DFT results

When SnNiF₆ (#148) (-2% [0001] uniaxial strain) is calculated with DD-r2SCANH, the largest local magnetic moment (spin contribution) is 1.860 μ_B. When GdBr₂I (#63) is calculated with MVS, the largest local magnetic moment (spin contribution) is 6.767 μ_B. When NiCrF₆ (#148) is calculated with rMS-RPBEl, the largest local magnetic moment (spin contribution) is 1.941 μ_B. When MgRhF6 (R-3) is calculated with r2SCAN, the largest local magnetic moment (spin contribution) is 0.636 μ_B. We ran HISS on VHfSi₂O₇ (#5) (external pressure of 1.5 GPa) and found that its largest local magnetic moment (spin contribution) is 2.453 μ_B. We ran optB86b-vdW+U on DyVO4 (I41/amd) and found that its largest local magnetic moment (spin contribution) is 4.935 μ_B. Experiment gives DyVO4 (I41/amd) an ordered moment of 9 μB (for Dy, 1.85 K). We ran PBEsol on NiAgC4N4 (Cmcm) and found that its largest local magnetic moment (spin contribution) is 0.454 μ_B. When LaMnSbO6 (P312) is calculated with mTASK, the largest local magnetic moment (spin contribution) is 3.160 μ_B. We ran PBEsol+U on GaGd₃O₆ (#146) and found that its largest local magnetic moment (spin contribution) is 6.853 μ_B. When NiC₂N₂S₂ (#2) is calculated with rVV10+SOC, the largest local magnetic moment (spin contribution) is 1.293 μ_B and the largest absolute orbital contribution to an atom's magnetic moment is 0.096 μ_B. When NiC2N2S2 (C2/m) is measured, the ordered moment is 1.75 μB (for Ni, 1.5 K, neutron powder diffraction). When Ni₂CrIn₃O₆ (#12) is calculated with HSE06, the largest local magnetic moment (spin contribution) is 2.581 μ_B. We ran HISS on Cd₃MnSe₄ (#111) (at the lattice parameters of MnHg₃Se₄) and found that its largest local magnetic moment (spin contribution) is 4.614 μ_B. We ran PBEsol on MoSr₂H₂ (#69) (remark: doubtful: two programs disagree under PBEsol) and found that its largest local magnetic moment (spin contribution) is 3.403 μ_B. When Tl₂MoNaF₆ (#225) (+2% isotropic strain within the (111) plane) is calculated with LDA, the largest local magnetic moment (spin contribution) is 2.519 μ_B. When CoLa₆O₁₂ (#148) is calculated with PBEsol+SOC, the largest local magnetic moment (spin contribution) is 1.583 μ_B and the largest absolute orbital contribution to an atom's magnetic moment is 0.048 μ_B. When spinel nickel germanate (+2% isotropic strain within the (001) plane) is calculated with mTASK, the largest local magnetic moment (spin contribution) is 1.735 μ_B. Experiment gives unstrained Ni2GeO4 (spinel, Fd-3m) an ordered moment of 2.2 μB (for Ni, neutron diffraction). When VZrI₆ (#162) (external pressure of 8 GPa) is calculated with r2SCAN+D3(BJ) (remark: not the ground state), the largest local magnetic moment (spin contribution) is 2.531 μ_B. When Mn₂F₃I (#8) is calculated with DD-RSH-CAM (remark: not the ground state), the largest local magnetic moment (spin contribution) is 4.688 μ_B. When Sr2TiRuO6 (I4/m) (at 10 GPa) is calculated with HSE06, the largest local magnetic moment (spin contribution) is 1.481 μ_B. We ran r2SCAN on UNa₃O₄ (#139) and found that its largest local magnetic moment (spin contribution) is 0.817 μ_B. We ran r2SCAN on MoRbF₆ (#148) and found that its largest local magnetic moment (spin contribution) is 0.613 μ_B. When VOCl (C2/m) is calculated with rVV10 (remark: doubtful), the largest local magnetic moment (spin contribution) is 1.609 μ_B. When VOCl (orthorhombic, Pmmn) is measured, the ordered moment is 1.48 μB (for V, 4 K). When CoRbF₆ (#166) is calculated with r2SCAN (remark: doubtful: two programs disagree under PBEsol), the largest local magnetic moment (spin contribution) is 1.455 μ_B. We ran rVV10 on RuNO₂F₆ (#65) (external pressure of 1.5 GPa) (remark: doubtful: it relaxed to a cell whose proportions differ from the given one's by over 8%) and found that its largest local magnetic moment (spin contribution) is 1.758 μ_B.